First-principles data

Task: estimate the mBJ result for GeMg4O5 (I4/mmm).
Answer: computed smallest direct gap 0.180 eV

Q: What does r2SCAN give for Mg3SnSe2Te2 (R3m) (-2.4% biaxial strain in the (11-20) plane)?
A: The computed smallest direct gap is 1.521 eV.

Q: What does HSE06 give for CaGeTe2 (P4/mmm) (remark: doubtful)?
A: The computed smallest direct gap is 1.046 eV.

Q: What does GW (G0W0 from HSE06) give for AsNS2Cl6 (Immm) (on the lattice of SbNS2Cl6)?
A: The computed smallest direct gap is 4.139 eV.

Q: What does GW (G0W0 from r2SCAN) give for ordered Cd0.75Zn0.25S (R-3m) (at 4 GPa)?
A: The computed smallest direct gap is 1.112 eV and the median photon energy of the optical transitions is 5.763 eV.

Task: estimate the PBE0 result for C20H18 (C2) (at 1.5 GPa).
Answer: computed smallest direct gap 4.779 eV

Q: What does HSE06 give for Cu2GeSe3 (Cc) (+1% uniaxial strain along [100])?
A: The computed smallest direct gap is 0.400 eV.
In the lab, unstrained Cu2GeSe3 (Cc) shows a band gap of 0.81 eV (300 K, optical absorption edge).

Task: estimate the HSE06 result for RbUO3Cl (P21/m).
Answer: computed smallest direct gap 3.823 eV

Q: What does MS1 give for YScGe2O7 (C2)?
A: The computed smallest direct gap is 4.646 eV.

Task: estimate the HSE06 result for LaAg3Sb2 (P-3m1).
Answer: computed smallest direct gap 0.760 eV

Q: What does PBEsol give for TlHBr2 (I4/mcm) (+3% shear strain between [110] and [001])?
A: The computed smallest direct gap is 2.057 eV.

Q: What does r2SCAN+D3(BJ) give for C7H8N4Te (P21)?
A: The computed smallest direct gap is 1.738 eV.